Task: estimate the HSE06 hybrid DFT result for YBiO3 in P3m1 (1 + 1 superlattice).
Answer: formation energy -2.4 eV/atom

Task: estimate the r2SCAN meta-GGA result for BaHMgSb in P4/nmm, #129.
Answer: formation energy -0.9 eV/atom

Task: estimate the HSE06 hybrid DFT result for Al4PdRh in P4/nmm, #129 (2 + 2 superlattice) (remark: doubtful: it includes the strain energy of another functional's geometry).
Answer: formation energy -0.8 eV/atom

Task: estimate the SevenNet-0 (machine-learned potential) result for Co2PtCu3 in Amm2.
Answer: formation energy 0.1 eV/atom

Task: estimate the r2SCAN meta-GGA result for CdRu2Y3 in P4/mmm, #123.
Answer: formation energy -0.4 eV/atom

Task: estimate the PET-OMat-S (machine-learned potential) result for LiNaNb2Se6 in Amm2, #38.
Answer: formation energy -0.7 eV/atom

Q: What does DFT-LDA give for Nb2S in P4/nmm, #129 (remark: doubtful: it includes the strain energy of another functional's geometry)?
A: The formation energy is -0.8 eV/atom.

Q: What does rev-vdW-DF2 give for H2In2SSe in P-1, #2 (2 + 2 superlattice)?
A: The formation energy is -0.3 eV/atom.

Q: What does DFT (PBEsol) give for AuCaCuSn2 in P2/m, #10 (1 + 1 superlattice)?
A: The formation energy is -0.4 eV/atom.

Q: What does optB88-vdW give for Fe2CoPt in P-6m2?
A: The formation energy is 0.0 eV/atom.

Task: estimate the r2SCAN meta-GGA result for CoNiSi in Pnma (remark: doubtful: it includes the strain energy of another functional's geometry).
Answer: formation energy -0.4 eV/atom

Task: estimate the DFT (PBEsol) result for delafossite AgO2Sc.
Answer: formation energy -2.3 eV/atom

Task: estimate the HSE06 hybrid DFT result for AgLa4MgPb2 in P4/nmm, #129 (2 + 2 superlattice).
Answer: formation energy -0.5 eV/atom

Task: estimate the HSE06 hybrid DFT result for monoclinic Ba2BiO6Sb (1 + 1 superlattice).
Answer: formation energy -2.1 eV/atom

Task: estimate the HSE06 hybrid DFT result for CdMg4Ti2Zn in P4/mmm, #123 (2 + 2 superlattice).
Answer: formation energy 0.1 eV/atom

Q: What does HSE06 hybrid DFT give for Al3CuSc2 in P3m1, #156 (remark: doubtful: it includes the strain energy of another functional's geometry)?
A: The formation energy is -0.5 eV/atom.

Q: What does DFT (PBEsol) give for CoGeZn in Amm2, #38?
A: The formation energy is -0.1 eV/atom.

Q: What does MACE-MPA-0 (machine-learned potential) give for Ir3Ru3V2 in R-3m, #166 (1 + 1 superlattice)?
A: The formation energy is -0.3 eV/atom.

Task: estimate the rVV10 result for CdCN2 in R-3m.
Answer: formation energy 0.0 eV/atom

Task: estimate the DFT (PBEsol) result for Lu2SbAs in R-3m.
Answer: formation energy -1.2 eV/atom

Q: What does PET-OMat-S (machine-learned potential) give for Mg2PN3 in Cmc21?
A: The formation energy is -1.0 eV/atom.

Q: What does r2SCAN meta-GGA give for Nb2Ta2AlGa in P-6m2 (1 + 1 superlattice)?
A: The formation energy is -0.2 eV/atom.

Q: What does DFT-LDA give for 3R-NbS2 in R3m (remark: doubtful: it includes the strain energy of another functional's geometry)?
A: The formation energy is -1.3 eV/atom.
As measured, NbS2 (phase not stated) has a formation enthalpy of -356 kJ/mol (298.15 K).

Task: estimate the HSE06 hybrid DFT result for niobium arsenide in I4_1md, #109.
Answer: formation energy -0.9 eV/atom

Q: What does SevenNet-l3i5 (machine-learned potential) give for yttrium tantalate in Cmc2_1, #36?
A: The formation energy is -3.2 eV/atom.
In the lab, YTaO4 (M' monoclinic, P2/c) shows a formation enthalpy of -2067 kJ/mol, or -3.571 eV/atom (powder, 298 K, oxide melt solution calorimetry with literature oxide enthalpies).

Q: What does DFT-LDA give for RbZnAs in P63/mmc?
A: The formation energy is -0.4 eV/atom.

Q: What does RPA@r²SCAN give for HfRh2P2 in P-3m1?
A: The formation energy is -0.9 eV/atom.

Q: What does DFT (PBEsol) give for Mn2CoNiSi2 in P21/c (2 + 2 superlattice)?
A: The formation energy is -0.5 eV/atom.

Task: estimate the LAK result for Ir3Rh3Sn2 in R-3m, #166 (1 + 1 superlattice) (remark: doubtful: it includes the strain energy of another functional's geometry).
Answer: formation energy -0.1 eV/atom

Q: What does RPA@r²SCAN give for ScRh2NiB in P4/mmm?
A: The formation energy is -0.7 eV/atom.

Q: What does RPA@PBEsol give for Fe2SiZn in P4/mmm, #123 (remark: doubtful: it includes the strain energy of another functional's geometry)?
A: The formation energy is -0.1 eV/atom.

Q: What does DFT (PBEsol) give for CCoMgRu2 in P4/mmm, #123?
A: The formation energy is 0.0 eV/atom.